Calculated properties

Task: estimate the PBE+D3(BJ) result for In3PAsSb [P3m1].
Answer: calculated highest occupied to lowest unoccupied eigenvalue gap 0.000 eV

Q: What does r2SCAN give for Sb substituting for Sn in 2H-SnS2 [P-3m1] (1 in 9) (remark: doubtful)?
A: The total spin moment per cell is 0.481 Bohr magnetons and the max. atomic spin moment m_s is 0.077 Bohr magnetons.

Q: What does MACE-MPA-0 (machine-learned potential) give for the (111) surface of delta-TiH2 [Fm-3m] (15.3 Å film)?
A: The surface formation energy is 1.42 J m⁻².

Q: What does revPBE give for a (100) slab of HfO2 (hafnium oxide) [P4_2/nmc] (8.9 Å thick film) (remark: doubtful: it includes the strain energy of another functional's geometry)?
A: The surface formation energy is 1.21 J m⁻².

Q: What does PBE give for briartite (Cu2FeGeS4) (remark: not the ground state)?
A: The mean density of states in a window of roughly ±0.4 eV centred on E_F is 0.319 states/eV per atom, the spin polarisation in the vicinity of the Fermi level is -48.62 % and the max. atomic spin moment m_s is 2.993 Bohr magnetons.
Measurements on it find an ordered moment of 3.5 μB (for Fe, give or take 0.3, at 4.2 K, by neutron diffraction, on a powder).

Q: What does HSE06@PBE give for 3C-silicon carbide(110) surface (H-terminated 7.7 Å slab)?
A: The calculated band gap is 3.02 eV.
Measurements on bulk SiC (F-43m) find a band gap of 2.3 eV.

Q: What does r2SCAN give for a neutral Cr vacancy in CrVO3 [R3c] (40-atom cell)?
A: The mean density of states in a window of roughly ±0.4 eV centred on E_F is 0.296 states/eV per atom, the spin polarisation in the vicinity of the Fermi level is -99.95 %, the total spin moment per cell is 8 Bohr magnetons and the max. atomic spin moment m_s is 2.285 Bohr magnetons.

Q: What does PBE give for MgMnGe(001) surface [P4/nmm] (19.3 Å thick film) (remark: doubtful: it includes the strain energy of another functional's geometry)?
A: The surface formation energy is 0.94 J m⁻².

Q: What does r2SCAN give for Ru substituting for Os in SrCaOsH6 [F-43m] (1 in 4)?
A: The cell parameter a is 7.428 Å, the average distance from the dopant site to its 6 nearest neighbors is 1.713 Å and the volume change per atom is -0.278 %.

Task: estimate the PW91 result for Au2CuIn [P4/mmm] (at a (001) biaxial strain of +1%).
Answer: mean density of states in a window of roughly ±0.4 eV centred on E_F 0.292 states/eV per atom

Task: estimate the PBEsol result for RhAsI [P3m1].
Answer: mean density of states in a window of roughly ±0.2 eV centred on E_F 0.492 states/eV per atom and mean Fermi velocity ⟨v_F⟩ 5.013 10⁵ m/s

Task: estimate the r2SCAN result for a substitutional Ge impurity at the Si site (GeSi) in Cs2SiF6 (cesium hexafluorosilicate) [Fm-3m] (1/4 substitution).
Answer: cell parameter a 8.909 Å, average distance from the dopant site to its 6 nearest neighbors 1.807 Å and volume change per atom 0.799 %

Q: What does PBEsol give for neutral interstitial P (P_i) in wurtzite boron phosphide (36-atom host supercell, B-rich regime) (remark: doubtful: it includes the strain energy of another functional's geometry)?
A: The energy of formation is 7.71 eV.

Task: estimate the PBE result for a neutral vacancy on the Se sublattice (VSe) in a sheet of TaSe2 (tantalum diselenide) (calculated in a cell of 36 atoms) (remark: doubtful).
Answer: E_vac − E_F 4.84 eV

Task: estimate the PBE result for CaZrSb2(11-20) surface [R-3m] (8.4 Å thick film).
Answer: electron affinity χ 3.92 eV

Q: What does PBEsol give for the (100) surface of HgMg4Te5 [I-4] (20.4 Å film)?
A: The surface formation energy is 0.49 J m⁻².

Task: estimate the PBE result for a substitutional B impurity at the C site (BC) in Nb4C2PS [P-6m2] (doped at 1 in 8, biaxially strained by +2.4% in the (0001) plane).
Answer: substitution energy -0.31 eV

Task: estimate the PBEsol result for YScInN3(11-20) surface [P3m1] (5.0 Å thick film).
Answer: electron affinity χ 3.16 eV

Q: What does WC give for a substitutional W impurity at the Ta site (W_Ta) in VTaC2 [R-3m] (1/7 substitution) (remark: doubtful: it includes the strain energy of another functional's geometry)?
A: The substitution energy is 1.57 eV.

Q: What does PET-MAD-S 1.6 (machine-learned potential) give for NbSi2C3 [P3m1]?
A: The isotropic shear modulus μ (Hill approximation) is 118.0 GPa, the E_Hill is 296.9 GPa, the c11 is 399.5 GPa, the c12 is 87.21 GPa, the c13 is 104.0 GPa and the c33 is 450.7 GPa.

Task: estimate the PBE result for a slab model of the (001) surface of Ta (tantalum) (film thickness ~10 Å).
Answer: E_vac − E_F 3.81 eV

Q: What does vdW-DF-C09 give for a substitutional C impurity at the N site (CN) (4-fold site) in TiGeN2O [Cm] (8.33% C doping)?
A: The calculated largest spacing between adjacent energy levels near the Fermi level is 1.511 eV and the calculated highest occupied to lowest unoccupied eigenvalue gap is 0.407 eV.

Q: What does MACE-MPA-0 (machine-learned potential) give for EuGaAl2As [P3m1]?
A: The c44 is 12.73 GPa, the polycrystalline Poisson's ratio ν (Hill average) is 0.371, the isotropic aggregate V_P is 3.607 km/s, the isotropic aggregate V_S is 1.634 km/s and the Debye temperature from elastic wave velocities is 193.2 K.

Q: What does PBEsol give for CdHgSTe [R3m]?
A: The calculated band gap is 0.00 eV.

Q: What does HSE06@PBE give for a free-standing 2D crystal of MgSn5O6 [Pmm2] (number of layers: 1)?
A: The calculated band gap is 3.59 eV.

Q: What does PBE give for alpha-titanium(0001) surface [P6_3/mmc] (11.6 Å thick film)?
A: The avg. NN distance r_NN is 2.782 Å, the height difference between the highest and lowest nuclei in the film is 9.083 Å and the minimum interatomic distance is 2.746 Å.

Q: What does PBEsol give for the (010) surface of PtPdGeSi [Pmc21] (12.2 Å film)?
A: The avg. NN distance r_NN is 2.437 Å, the height difference between the highest and lowest nuclei in the film is 10.89 Å and the minimum interatomic distance is 2.359 Å.

Q: What does PBEsol give for a free-standing 2D crystal of GeAsSe?
A: The VBM depth below vacuum is 5.68 eV.

Task: estimate the rigid-ion Morse (force field) result for the (010) surface of ZrTiO4 [P21212] (7.7 Å film).
Answer: surface formation energy 1.93 J m⁻²

Q: What does r²SCAN+D4 give for MgS2(11-20) surface [R-3m] (15.9 Å thick film)?
A: The VBM depth below vacuum is 5.33 eV.

Task: estimate the LDA result for 4H-silver(0001) surface [P6_3/mmc] (4.7 Å thick film) (remark: doubtful: the k-mesh, or the interpolation on it, may be too coarse).
Answer: surface formation energy 1.15 J m⁻²
Experiment gives Ag (Fm-3m) a mean surface energy of 1.12 J/m² (solid at melting point).

Task: estimate the LDA+SOC result for a sheet of orthorhombic GeS [Pnma] (3 layers).
Answer: calculated minimum direct band gap 1.281 eV
In the lab, bulk GeS (Pnma) shows a smallest direct gap of 1.59 eV (single crystal, 295 K, photoreflectance).